Calculations on Ca2TiSnO6 [P4/mmm] with DFT (PBE) yield a theoretical band gap of 1.8 eV.
Calculations on InAl$_2$B$_3$N$_6$ [P$\bar{6}$m2, no. 187] with hybrid DFT (HSE06) yield a theoretical band gap of 0.0 eV.
Calculations on α-tantalum ((110) in-plane biaxial strain of +4.5%, no out-of-plane cell relaxation) with PET-OMat-S (machine-learned potential) yield an energy difference ΔE with respect to the unstrained lattice of 82.92 meV atom⁻¹ and an average in-plane stress (σ$_{xx}$ + σ$_{yy}$)/2 (tensile > 0) of 14.73 GPa.
Calculations on GeSi5 [Pmma] (-0.8% uniaxial strain along [010]) with DFT (PBEsol) (remark: doubtful) yield an average electron effective mass of 0.26 m₀.
Calculations on Ti$_4$InAlC$_2$ [P$\bar{6}$m2, no. 187] ((0001) biaxial strain, ε = +1.5%) with DFT (PBEsol) yield a volume per atom of 14 Å³/atom.
Calculations on Sn2Si3 [Imm2] with GFN1-xTB (tight binding) yield a volume per atom of 26 Å³/atom.
Experimentally, PbSnO3 (Fd-3m) at ambient pressure has a band gap of 2.8 eV (powder, UV-vis diffuse reflectance). With MS2, we obtain for cubic perovskite lead metastannate (pressurized to 7.5 GPa) a theoretical band gap of 2.6 eV.
With SevenNet-l3i5 (machine-learned potential), we obtain for Ge3 S1 Se1 Te1 [P3m1] (remark: doubtful: it relaxed to a cell whose proportions differ from the given one's by over 8%) a K$_0$ of 23 GPa.
Calculations on LuGa$_2$AlO$_6$ [R3, no. 146] with SevenNet-l3i5 (machine-learned potential) yield a C$_{44}$ of 70.54 GPa, a Hill-averaged Poisson ratio of 0.315, a longitudinal acoustic velocity (polycrystalline average) of 6.354 km s⁻¹, a S-wave velocity of the polycrystalline material of 3.303 km s⁻¹ and an elastic Debye temperature θ$_D$ of 500.8 K.
Calculations on BaPbO3 [Imma] (-0.5% uniaxial strain along [100]) with DFT (PBEsol) (remark: without LO-TO splitting) yield an ω$_{max}$(Γ) of 595 cm-1.
Calculations on TaMoS$_4$ [P$\bar{6}$m2, no. 187] ((0001) biaxial strain, ε = +1%) with PBE+D3(BJ) (remark: without LO-TO splitting) yield an ω$_{max}$(Γ) of 441 cm-1.
With DFT (PBE), we obtain for InGaSb$_2$ [P3m1, no. 156] (pressurized to 1 GPa) a volume per atom of 32 Å³/atom.
Calculations on CdMn$_3$Te$_4$ [P$\bar{3}$m1, no. 164] (pressurized to 4.5 GPa) with DFT (PBE) yield a volumetric change of -7.849 %.
With DFT (PBE), we obtain for C5Ge3Si2 [Cm] a formation energy per atom of 0.3 eV per atom.
With PBE+U, we obtain for Sr3ScNiO6 [R-3c] a net spin moment of 0.1 μ_B/atom.
With PW91, we obtain for HfWO$_5$ [Amm2, no. 38] (lattice parameters set to TiWO$_5$ values) a theoretical band gap of 0.0 eV.